Simulation summary

tetragonal FeRh4AuGa2 [P4/mmm, no. 123] (in the FeRh4CuGa2 lattice) was studied in DFT (r2SCAN), where its magnetic moment equals 0.62 μB per atom. orthorhombic VZr2NbO8 [Cmm2, no. 35] was studied in optB88-vdW, where its electronic DOS in a window of about ±0.4 eV centered on the Fermi energy equals 0.314 states/eV per atom, its DOS spin polarization near EF equals 98.83 % and its maximum atom-resolved spin moment equals 1.683 Bohr magnetons. tetragonal MgAuAg [I4mm, no. 107] was studied in MACE-MPA-0 (machine-learned potential), where its shear modulus (VRH average) equals 21.38 GPa, its Young's modulus (Voigt–Reuss–Hill average) equals 58.77 GPa, its elastic tensor component C11 equals 80.48 GPa, its elastic tensor component C12 equals 75.26 GPa, its elastic tensor component C13 equals 69.13 GPa and its elastic tensor component C33 equals 126.0 GPa. Within DFT (PBEsol), tetragonal GdCoAl5 [P4/mmm, no. 123] is found to have a shear sound speed (polycrystalline) of 3.892 km s⁻¹ and a Debye temperature from elastic constants of 498.0 K. orthorhombic Ir2NiCuAl6 [Amm2, no. 38] (P = 10 GPa) was studied in WC, where its electronic DOS in a window of about ±0.2 eV centered on the Fermi energy equals 0.320 states/eV per atom. rhombohedral Pd2AuBi4 [R-3m, no. 166] was studied in DFT (r2SCAN), where its formation energy from the elements equals -0.18 eV per atom. Within DFT (r2SCAN), monoclinic ordered Hf0.5Zr0.5Mo2O8 [C2, no. 5] (P = 20 GPa) is found to have a hole conductivity effective mass (directional harmonic mean) of 2.660 m_0. monoclinic BaSiSb2O8 [C2/m, no. 12] (in the BaSiP2O8 lattice) was studied in DFT (PBEsol) (remark: doubtful), where its hole conductivity effective mass (directional harmonic mean) equals 1.300 m_0. monoclinic C6H14O5 [C2, no. 5] was studied in r2SCAN+D3(BJ) (remark: doubtful), where its hole conductivity effective mass (directional harmonic mean) equals 2.404 m_0. Within optB86b-vdW, trigonal InGa2B3As6 [P3m1, no. 156] (remark: doubtful: it includes the strain energy of another functional's geometry) is found to have a formation energy from the elements of 0.13 eV per atom. orthorhombic BSF [Amm2, no. 38] was studied in HSE06+D3 (remark: doubtful: two programs disagree under rev-vdW-DF2), where its length of lattice vector b equals 6.671 angstrom and its lattice constant c equals 5.568 angstrom. Within WC, trigonal ZnSiSe [P3m1, no. 156] (P = 1 GPa) is found to have a theoretical Eg of 0.00 eV. Within SevenNet-l3i5 (machine-learned potential), tetragonal TaIr3Ga2 [P4/mmm, no. 123] (P = 5 GPa) is found to have an elastic tensor component C44 of 16.67 GPa, a Poisson's ratio (Voigt–Reuss–Hill average) of 0.431, an isotropic aggregate VP of 4.097 km s⁻¹, a shear sound speed (polycrystalline) of 1.423 km s⁻¹ and a Debye temperature from elastic constants of 195.9 K. Within DFT (r2SCAN), rhombohedral BSe [R-3m, no. 166] is found to have a theoretical Eg of 2.08 eV. C4H2N10O7 [Pc] (at 6 GPa) was studied in r2SCAN+D3(BJ), where its average volume per atom equals 8.9 Å³/atom. Experiment gives C4H2N10O7 (Pc) at ambient pressure a volume of 10.80 Å³/atom (173 K, diffraction). Within DFT (r2SCAN), hexagonal InB2N3 [P63/m, no. 176] (P = 3 GPa) is found to have a hole conductivity effective mass (directional harmonic mean) of 1.577 m_0. Within PET-OMat-S (machine-learned potential), tetragonal MoNbCN [P4/mmm, no. 123] is found to have an elastic tensor component C44 of 97.43 GPa, a highest Γ-point phonon frequency of the simulation cell of 575.1 1/cm, a Poisson's ratio (Voigt–Reuss–Hill average) of 0.316, an isotropic aggregate VP of 7.482 km s⁻¹, a shear sound speed (polycrystalline) of 3.878 km s⁻¹ and a Debye temperature from elastic constants of 584.8 K. Hf3Sn [Cmcm] was studied in DFT (r2SCAN), where its ρ equals 12.71 g/cm³, its mean nearest-neighbour distance equals 3.032 angstrom, its lattice parameter along the a axis equals 6.115 angstrom, its length of lattice vector b equals 11.04 angstrom, its lattice constant c equals 5.065 angstrom and its average Hf-site bond length (12 nearest neighbors) equals 3.118 angstrom. Within DFT (PBEsol), tetragonal Cu2MnGeSe4 [I-42m, no. 121] is found to have a theoretical Eg of 0.00 eV. Experimentally, Cu2MnGeSe4 (Pmn21) has a band gap of 1.48 eV. ZrTi2MoZn2 [Cmmm] (-3% uniaxial strain along [001]) was studied in DFT (r2SCAN), where its average volume per atom equals 16.5 Å³/atom. Within PBEsol+DMFT, trigonal NbMoMgC [P-3m1, no. 164] (in the NbMoInC lattice) is found to have a largest lasting magnetic moment of any d shell in the paramagnetic regime of 0.132 Bohr magnetons, a max. instantaneous d moment of 1.760 Bohr magnetons and a mass enhancement factor of 1.118. Within PBE0-1/3, Hg2STe [Pmc21] (on the lattice of Pb2STe) is found to have a theoretical Eg of 1.57 eV. Within PET-MAD-S 1.6 (machine-learned potential), tetragonal Sr2Pt4AgP3 [P-4m2, no. 115] is found to have an average volume per atom of 18.8 Å³/atom. Within TASK, rhombohedral KPrS2 [R-3m, no. 166] is found to have a magnetic moment of 0.50 μB per atom. Within PET-OMAD-S (machine-learned potential), triclinic VMo3B4 [P-1, no. 2] is found to have a bulk modulus B0 of 280 GPa. Within PET-OMAD-S (machine-learned potential), triclinic ordered PtSSe0.5Te0.5 [P1, no. 1] (58% unlike-species pairs, P1 ordering) (remark: doubtful: it includes the strain energy of another functional's geometry) is found to have a formation energy from the elements of -0.38 eV per atom. orthorhombic NaS2TaO7 [Cmcm, no. 63] was studied in HSE06+D3(BJ), where its theoretical Eg equals 3.96 eV. Within DFT (r2SCAN), orthorhombic MnNi5Cu6 [Immm, no. 71] is found to have a lattice parameter along the a axis of 3.541 angstrom, a length of lattice vector b of 7.141 angstrom, a lattice constant c of 10.63 angstrom, a ρ of 9.012 g/cm³, a mean nearest-neighbour distance of 2.480 angstrom and a shortest bond length from Ni to its first coordination sphere of 2.471 angstrom. Within rVV10, triclinic C52H46O4 [P-1, no. 2] (P = 1 GPa) is found to have a softest optical mode frequency at q = 0 (negative if unstable) of 41.96 1/cm. Within DFT (PBEsol), B2 CdO is found to have an electronic DOS in a window of about ±0.2 eV centered on the Fermi energy of 0.318 states/eV per atom and an average vF of 1.541 10⁵ m/s. monoclinic MnNbSe3 [P21/m, no. 11] was studied in HISS, where its magnetic moment equals 0.04 μB per atom. Within PET-MAD-S 1.6 (machine-learned potential), ZrMoSi2C4 [P3m1] (P3m1 order with 10% unlike pairs) is found to have an energy measured from that of the P3m1 ordering with an unlike-pair fraction of 40% of -89.00 meV per atom.